Calculated properties

With r2SCAN+U, we obtain for CaV$_3$O$_8$ (space group P2$_1$/m, No. 11) a formation energy from the elements of -2.6 eV atom⁻¹.
With r2SCAN meta-GGA, we obtain for AgSCN (space group R3m) a formation energy from the elements of 0.2 eV atom⁻¹. In experiments on AgSCN (C2/c), the formation enthalpy is 88 kJ/mol (298 K).
Calculations on ordered Mg$_{1.5}$Cd$_{1.5}$Rh (space group R3m, No. 160) with r2SCAN meta-GGA yield a formation energy from the elements of -0.3 eV atom⁻¹.
With r2SCAN+rVV10, we obtain for AuLa5Te4 (space group I4/m) a formation energy from the elements of -1.6 eV atom⁻¹.
Calculations on AcNbO$_4$ (space group I4$_1$/a, No. 88) with r2SCAN meta-GGA yield a formation energy from the elements of -3.4 eV atom⁻¹.
Calculations on MoZnAl$_2$ (space group I4/mmm, No. 139) with r2SCAN meta-GGA yield a formation energy from the elements of -0.3 eV atom⁻¹.
With r2SCAN meta-GGA, we obtain for rhombohedral antimony a formation energy from the elements of 0.0 eV atom⁻¹. Measurements on Sb (amorphous, IV, explosive) find a formation enthalpy of 2.54 kcal/mol, or 0.11 eV/atom (298 K, relative to crystalline Sb III).
With r2SCAN+rVV10, we obtain for MgGa$_2$Te$_2$Se$_2$ (space group C2, No. 5) a formation energy from the elements of -0.7 eV atom⁻¹.
With r2SCAN+rVV10, we obtain for Tl$_3$SbS$_3$ (space group R3m, No. 160) a formation energy from the elements of -0.4 eV atom⁻¹.
Calculations on Pb3Te2Se (space group P-3m1) with r2SCAN+rVV10 yield a formation energy from the elements of -0.5 eV atom⁻¹.
Calculations on SrBiO2Cl (space group Cmcm) with r2SCAN+rVV10 yield a formation energy from the elements of -2.3 eV atom⁻¹.
With HSEsol, we obtain for potassium thioarsenate (space group I$\bar{4}$3m, No. 217) (nonmagnetic calculation) a formation energy from the elements of -1.0 eV atom⁻¹.
Calculations on YHgIn (space group P6$_3$mc, No. 186) with r2SCAN meta-GGA yield a formation energy from the elements of -0.6 eV atom⁻¹.
Calculations on TiCoNi$_2$ (space group Cmcm, No. 63) with r2SCAN meta-GGA yield a formation energy from the elements of -0.3 eV atom⁻¹.
With r2SCAN+rVV10, we obtain for α-silicon nitride a formation energy from the elements of -1.3 eV atom⁻¹. Experimentally, Si3N4 (P31c) has a formation enthalpy of -828.7 kJ/mol (powder, 298.15 K, fluorine combustion calorimetry).
Calculations on Ca$_2$MnTaO$_6$ (space group P2$_1$/m, No. 11) with HSE06 hybrid DFT yield a formation energy from the elements of -2.8 eV atom⁻¹.
With r2SCAN+rVV10, we obtain for Nd2Al3Ge (space group Pmm2) a formation energy from the elements of -0.7 eV atom⁻¹.
Calculations on Sr$_3$MgAu$_3$ (space group C2/m, No. 12) with r2SCAN meta-GGA yield a formation energy from the elements of -0.7 eV atom⁻¹.
With r2SCAN meta-GGA, we obtain for Ta$_4$AlC$_2$ (space group Cmcm, No. 63) a formation energy from the elements of -0.5 eV atom⁻¹.
Calculations on half-Heusler TiRhSn with DFT (PBEsol) yield a formation energy from the elements of -0.6 eV atom⁻¹.
With r2SCAN meta-GGA, we obtain for V$_9$Te$_8$ (space group P1, No. 1) a formation energy from the elements of -0.5 eV atom⁻¹.
Calculations on SrCdGa3 (space group I-4m2) with r2SCAN meta-GGA yield a formation energy from the elements of -0.4 eV atom⁻¹.
Calculations on KPt$_2$S$_3$ (space group R$\bar{3}$m, No. 166) with r2SCAN+rVV10 yield a formation energy from the elements of -0.8 eV atom⁻¹.
With r2SCAN meta-GGA, we obtain for Fe3Al2Si (space group P-3m1) a formation energy from the elements of -0.2 eV atom⁻¹.